With GGA-PBEsol, we obtain for Ge₃Si (#156) (uniaxial strain ∥ [11̄00]: +1.2%) a volume per atom of 22.3 Å^3/atom.
Calculations on MoWO6 (P4mm) (+0.75% biaxial strain in the (001) plane) with r²SCAN yield a volume per atom of 14.2 Å^3/atom.
Calculations on Ge2ZrTiO6 (R3m) with SevenNet-0 (machine-learned potential) yield a volume per atom of 13.8 Å^3/atom.
Calculations on AlGaN₂ (#166) with LDA yield a volume per atom of 8.7 Å^3/atom.
Calculations on Pb₄SeTe₃ (#160) with GGA-PBE yield a volume per atom of 35.1 Å^3/atom.
With GGA-PBE, we obtain for Hg₃S₈Zn₅ (#156) (+2% isotropic strain within the (0001) plane) a volume per atom of 23.2 Å^3/atom.
When unstrained CdS (P63mc) is measured, the volume is 25.12 Å³/atom (diffraction). With Stillinger-Weber (force field), we obtain for wurtzite cadmium sulfide (uniaxial strain ∥ [112̄0]: -1%) a volume per atom of 24.7 Å^3/atom.
Calculations on N₇NbZr₆ (#166) (-0.5% isotropic strain within the (0001) plane) with MACE-MPA-0 (machine-learned potential) yield a volume per atom of 12.0 Å^3/atom.